First-principles data

C14H10As4 (P-1) by DFT (LDA) → theoretical band gap 0.90 eV
double perovskite Ba2MoO6Zn by DFT-r2SCAN → theoretical band gap 2.57 eV
C4H9NO2Se (P-1) by r²SCAN+D3(BJ) (remark: doubtful) → mean electron effective mass 2.10 m_e
Cl2GeLa2 (R-3m), biaxial ε∥ = +0.8%, (0001) plane by r²SCAN+D3(BJ) → energy relative to the unstrained cell 0.994 meV/atom, mean in-plane stress, positive in tension 0.716 GPa
Ca2Cu9Sr (R-3m), biaxial ε∥ = -2%, (0001) plane by EV93 → density of states within about 0.4 eV of the Fermi level 0.453 states/eV per atom
PbHgZn2Te2Se2 (P1) by DD-RSH-CAM → theoretical smallest direct gap 2.117 eV
GaPd2 (I4/mcm) by DFT-r2SCAN → formation energy -0.52 eV/atom; vs measured: GaPd2 (Pnma): formation enthalpy = -193 kJ/mol (give or take 0.021, by high-temperature direct synthesis calorimetry)
SC16 gallium arsenide, biaxial ε∥ = +2.4%, (001) plane by DFT-HSE06 → volume 21.9 Å³/atom; vs measured: unstrained GaAs (F-43m): volume = 22.59 Å³/atom (diffraction)
RbErS2 (P63/mmc) by HISS → theoretical band gap 3.66 eV
kotulskite (PdTe) (P63/mmc) by rSCAN → volume 21.8 Å³/atom; vs measured: volume = 21.17 Å³/atom (diffraction)
AgAuCu5In5 (Cm) by SevenNet-l3i5 (machine-learned potential) → bulk modulus 72 GPa
CrNi9Rh2 (P4/mmm) by DFT-r2SCAN (remark: doubtful) → orbital moment of the most magnetic element -0.002 μB
MgLa2GeO6 (R-3), -3% biaxial strain in the (0001) plane by MACE-MPA-0 (machine-learned potential) → energy relative to the unstrained cell 22.88 meV/atom, mean in-plane stress, positive in tension -10.63 GPa
Pt5Ti2Al7 (Cmmm) by DFT-r2SCAN → theoretical band gap 0.00 eV
ordered Ga0.2In0.6Al0.2N (R3m), -0.75% uniaxial strain parallel to [11-20] by DFT-PBEsol → volume 13.6 Å³/atom
CsY2TlTe4 (P-6m2) by DFT-PBEsol → volume 35.2 Å³/atom
rock-salt GaTe (Fm-3m) by DFT-r2SCAN → volume 24.9 Å³/atom; vs measured: GaTe (C2/m): volume = 29.94 Å³/atom (diffraction)
cuprous oxide (Pn-3m) by DFT-HSE06 → lattice constant a 4.282 Å, density 6.054 g/cm³, mean distance to the nearest neighbour 1.854 Å, shortest distance from O to its first shell of neighbours 1.854 Å, longest distance from O to its first shell of neighbours 1.854 Å; vs measured: a = 4.27 Å (cubic, 300 K), density = 6 g/cm³ (cubic, 298 K)
PdGe (Cmcm) by DFT-r2SCAN → volume 16.9 Å³/atom; vs measured: PdGe (Pnma): volume = 15.75 Å³/atom (diffraction)
ordered Zn0.5Hg0.5S0.5Se0.5 (P3m1) by MACE-MPA-0+D3(BJ) (machine-learned potential) → lowest optical phonon at the zone centre (negative if imaginary) 31.54 cm⁻¹
CaMn2NP (Cmcm) by r²SCAN-L (remark: doubtful: it includes the strain energy of another functional's geometry) → formation energy -0.86 eV/atom
MgIn4Sb4S (R3m) by PET-OMat-S (machine-learned potential) → volume 34.1 Å³/atom
HgPbTe4Zn2 (C2/m) by PET-OMAD-S (machine-learned potential) → bulk modulus 53 GPa
Ba3CoIr2La6 (P-31m) by DFT-r2SCAN → density 5.939 g/cm³, mean distance to the nearest neighbour 3.171 Å, lattice constant a 7.358 Å, lattice constant c 10.07 Å, mean distance from the Ir site to its 6 nearest neighbours 2.878 Å
zirconium dodecaboride (Fm-3m), biaxial ε∥ = +1%, (001) plane by DFT-r2SCAN → theoretical band gap 0.00 eV; vs measured: unstrained ZrB12 (Fm-3m): band gap = 0 eV (a metal, no gap)
CaF4In2 (I4/mmm) by DFT-HSE06 → onset of strong absorption (10 per μm) 2.797 eV, reflectance at 589 nm 21.06 %, refractive index at 589 nm 2.696, extinction coefficient at 589 nm 0.000, refractive index at 193 nm 1.084, extinction coefficient at 193 nm 0.962
MgSe6Zn5 (P-62m) by SG4 → lowest optical phonon at the zone centre (negative if imaginary) -131.8 cm⁻¹
Ca3MgS4 (Cmmm) by G0W0+BSE → median energy of the optical transitions 7.300 eV
Se2SnZn (P3m1) by B1WC → theoretical smallest direct gap 0.954 eV
AuPSeTe (R3m) by DFT-PBEsol → formation energy 0.19 eV/atom
ordered AlP0.8Sb0.2 (R3m), uniaxial strain ∥ [0001]: +1.5%, transverse dimensions constant by HSE03 → theoretical band gap 0.37 eV
Pd2Se3 (R-3m) by rVV10 → volume 20.3 Å³/atom